ScInGaN3 (P3m1) (-2.4% biaxial strain in the (10-10) plane, other dimensions held) was studied in SCAN (remark: doubtful), where its hole mass (harmonic mean over directions) equals 0.658 m_e.
Measurements on PdCu (Pm-3m) find a volume of 13.34 Å³/atom (diffraction). B2 PdCu (Pm-3m, no. 221) was studied in MACE-MPA-0 (machine-learned potential), where its volume equals 13.8 Å³ per atom.
hexagonal La2GeMoN4 (P-6m2, no. 187) was studied in LAK (remark: doubtful), where its density of states within about 0.2 eV of the Fermi level equals 0.145 states/eV per atom.
Within GW (G₀W₀@PBE), rhombohedral yttrium gallium oxide (YGaO3) (R-3c, no. 167) is found to have a calculated smallest direct gap of 5.409 eV.
tetragonal Zr2PbSiO8 (I-4m2, no. 119) (under uniaxial strain of +2.4% in the [001] direction) was studied in PBE0@PBE, where its calculated smallest direct gap equals 4.553 eV.
Within PET-MAD-S 1.6+D3(BJ) (machine-learned potential), tetragonal Mg2SO (P4/mmm, no. 123) is found to have a volume of 13.6 Å³ per atom.
Within GGA-PBEsol, trigonal chromium manganese phosphide (Cr2MnP3) (P-3m1, no. 164) (remark: doubtful) is found to have a density of states within about 0.4 eV of the Fermi level of 0.676 states/eV per atom.
tetragonal ordered Zr0.25Ti0.75O2 (P-4m2, no. 115) was studied in GGA-PBE, where its calculated smallest direct gap equals 2.203 eV.
Within RPBE, rhombohedral ordered Mg0.2Cd0.2Zn0.6Te (R3m, no. 160) (remark: doubtful: it includes the strain energy of another functional's geometry) is found to have a formation energy of -0.47 eV per atom.
orthorhombic In6P5As (C222, no. 21) (+2.4% (001) biaxial strain, out-of-plane dimension fixed) was studied in r²SCAN, where its hole mass (harmonic mean over directions) equals 0.104 m_e, its energy relative to the unstrained cell equals 12.93 meV/atom and its mean in-plane stress, positive in tension equals 3.169 GPa.
As measured, unstrained CdTe (F-43m) has a volume of 34.01 Å³/atom (diffraction). zinc-blende cadmium telluride (F-43m, no. 216) (under uniaxial strain of +2.4% in the [110] direction) was studied in bond-order (force field), where its volume equals 34.4 Å³ per atom.
Within GGA-PBEsol, MnRhGe (P-62m) (-3% uniaxial strain along [1-100], other dimensions held) is found to have a calculated band gap of 0.00 eV.
Within WC, a sheet of Sn2S3Se (remark: doubtful: the cells may differ in a second way, such as a distortion that only some of them made, so their differences needn't come from the stated change) is found to have an electron affinity of 5.52 eV.
Within LDA, tetragonal barium manganese antimonide (BaMnSb2) (I4/mmm, no. 139) is found to have a magnetic moment of 0.00 μB per atom.
trigonal barium zirconium lead oxide (Ba3ZrPb2O9) (P-3m1, no. 164) was studied in MACE-MPA-0 (machine-learned potential), where its bulk modulus equals 118 GPa.
Within r2SCAN+rVV10, VMoC2 (R-3m) is found to have a density of states within about 0.2 eV of the Fermi level of 0.526 states/eV per atom and a mean Fermi velocity of 5.487 10⁵ m/s.